Task: estimate the hybrid DFT (HSE06) result for Ga6NP5 (space group P3m1).
Answer: computed smallest direct gap 0.451 eV

Task: estimate the HSE06+D3 result for monoclinic C4H4FN3O (space group P21/c, no. 14).
Answer: computed smallest direct gap 4.574 eV

Task: estimate the mTASK result for alpha-N (space group Pa-3) (at 0.5 GPa) (remark: doubtful: the result may owe much to the strain of another method's geometry).
Answer: computed smallest direct gap 9.699 eV
Experiment gives N2 (Pa-3) an optical gap of 8.5 eV (film, 6 K, VUV absorption).

Q: What does DFT (r2SCAN) give for Pb3ZnS3Se (space group R3m)?
A: The computed smallest direct gap is 0.675 eV.

Q: What does hybrid DFT (HSE06) give for monoclinic silicon dioxide (space group Cc, no. 9) ((001) biaxial strain, ε = +1.5%)?
A: The computed smallest direct gap is 7.344 eV.
Measurements on unstrained SiO2 (P42/mnm) find an optical gap of 8.75 eV (single crystal, 290 K, optical absorption threshold).

Task: estimate the HSE06+D3 result for Mg2Al2S3Te2 (space group P-3m1).
Answer: computed smallest direct gap 3.721 eV

Task: estimate the GW (G0W0@HSE06) result for orthorhombic In2TeSe (space group Fmmm, no. 69).
Answer: computed smallest direct gap 0.614 eV

Task: estimate the optB88-vdW result for cubic barium titanium oxide (at 8 gigapascals).
Answer: computed smallest direct gap 1.930 eV
As measured, BaTiO3 (Pm-3m) at ambient pressure has a band gap of 3.41 eV (thermal gap from high-temperature equilibrium conductivity (above 600 C), conductivity minimum vs PO2).

Task: estimate the CAM-B3LYP result for monoclinic magnesium orthogermanate (space group C2/m, no. 12).
Answer: computed smallest direct gap 8.389 eV and median energy of optical transitions 16.32 eV
As measured, Mg2GeO4 (spinel, Fd-3m) has an optical gap of 5.1 eV (film, spectroscopic ellipsometry).

Q: What does r²SCAN50 give for monoclinic AlCdAuTe3 (space group Cm, no. 8)?
A: The computed smallest direct gap is 2.991 eV.

Q: What does vdW-DF give for trigonal Al2Ga6Se5S3 (space group P3m1, no. 156) (at 3 gigapascals)?
A: The computed smallest direct gap is 1.667 eV.

Task: estimate the DFT (LDA) result for trigonal Al5GaP6 (space group P31m, no. 157).
Answer: computed smallest direct gap 2.060 eV

Task: estimate the M06-SX result for orthorhombic RbAsS3 (space group Immm, no. 71).
Answer: computed smallest direct gap 2.875 eV

Q: What does hybrid DFT (HSE06) give for orthorhombic AlGaLi2O4 (space group Pmn21, no. 31)?
A: The computed smallest direct gap is 5.704 eV.

Q: What does r²SCAN+D3(BJ) give for monoclinic C10H5F5Fe (space group P21/m, no. 11) (at 1 gigapascals)?
A: The computed smallest direct gap is 3.257 eV.

Task: estimate the DFT-PBEsol result for tetragonal Cu2YbBaSe2F2 (space group P4mm, no. 99) (remark: doubtful: the pseudopotential, basis or grid may have caused an error; 4f levels left out).
Answer: computed smallest direct gap 1.316 eV